DFT results

formula; symmetry; system; theory; remark; computed electronic band gap [eV]; experiment
Hg2ZnSeTe2 (010); #8; d_slab = 8.8 Å; hybrid DFT (HSE06); -; 1.7; -
KYO2 (11-20); #194; d_slab = 3.4 Å; N12-SX; -; 3.5; -
L21 TiRu2Ge (110); -; d_slab = 6.4 Å; TASK; -; 0.0; -
Sc4Ru2ZnGa; R-3m; -; rev-vdW-DF2; -; 0.0; -
matlockite-type BaFCl (100); -; d_slab = 4.4 Å; DFT (PBEsol); -; 5.6; -
Y3PtPd2In3 (10-10); #189; d_slab = 19.7 Å; HSE12s; -; 0.0; -
K2SBr5Cl; I4mm; -; DFT (r2SCAN); -; 1.6; -
PtNiSi; #129; -; DFT (r2SCAN); -; 0.0; PtNiSi (P-62m): band gap 0 eV (metallic, no gap)
Ba2SrGa (110); #123; d_slab = 8.7 Å; DFT (PBEsol); -; 0.0; -
B2InP2As; Pmm2; -; DFT (r2SCAN); doubtful: the gap is so narrow that the bands may be crossed or inverted; 0.1; -
Sr3Sn2GeF18; #71; -; HSE03; -; 7.7; -
Hf2AsP (10-10); #166; d_slab = 6.4 Å; hybrid DFT (HSE06); -; 0.0; -
CrRh4 (110); #87; d_slab = 4.2 Å; DFT (PBEsol); -; 0.0; -
MgLaSi2; #141; -; hybrid DFT (HSE06); -; 0.0; -
SnGeSe4; #15; -; DFT (r2SCAN); -; 0.5; -
Mg8SiSn3; Pm-3m; (111) surface, 11.5 Å film; DFT (r2SCAN); -; 0.6; -
MgPb4Se5 (100); #12; d_slab = 6.1 Å; HISS+SOC; -; 1.3; -
Ta7Fe6; R-3m; (10-11) surface, 8.4 Å film; DFT (PBEsol); -; 0.0; -
Ba3Be3AsP2H3; #146; -; DFT (r2SCAN); -; 1.8; -
Cu2Si; P-62m; (10-10) surface, 15.9 Å film; HISS; -; 0.0; -
ZrTa5Mo6; Immm; (001) surface, 13.6 Å film; DFT (PBEsol); -; 0.0; -
CdMg5O6; #8; -; DFT (PBEsol); -; 2.1; -
Ti3Pt2NiGe3; P3m1; (11-20) surface, 8.2 Å film; hybrid DFT (HSE06); -; 0.3; -
Cu3Al (0001); #194; d_slab = 8.4 Å; HSE12s; -; 0.0; -
Ba3SrIn2Ga2O10; #1; -; hybrid DFT (HSE06); -; 3.0; -
PdAuAg; -; (100) film, about 9 Å thick (on the ordered crystal's own axes), with Mg for the outermost Ag; DFT (r2SCAN); -; 0.0; -
tin(II) bromide (SnBr2); #164; 2D sheet, 2-layer slab; MS-PBEl; -; 2.4; bulk SnBr2 (Pnma): band gap 3.4 eV
Ti3ZnN (10-10); #194; d_slab = 4.9 Å; DFT (LDA); -; 0.0; -
Cd2OS; #122; -; DFT (r2SCAN); -; 0.6; -
Al2SSe2 (100); #44; d_slab = 11.4 Å; HISS; -; 3.8; -
YTe2; #12; -; DFT (r2SCAN); -; 0.0; -
zinc diphosphide (ZnP2); #33; -; r2SCAN+D3(BJ); -; 1.6; ZnP2 (black modification (type 2)): band gap 1.6 eV (single crystal, 2 K, from C exciton series, E parallel to c)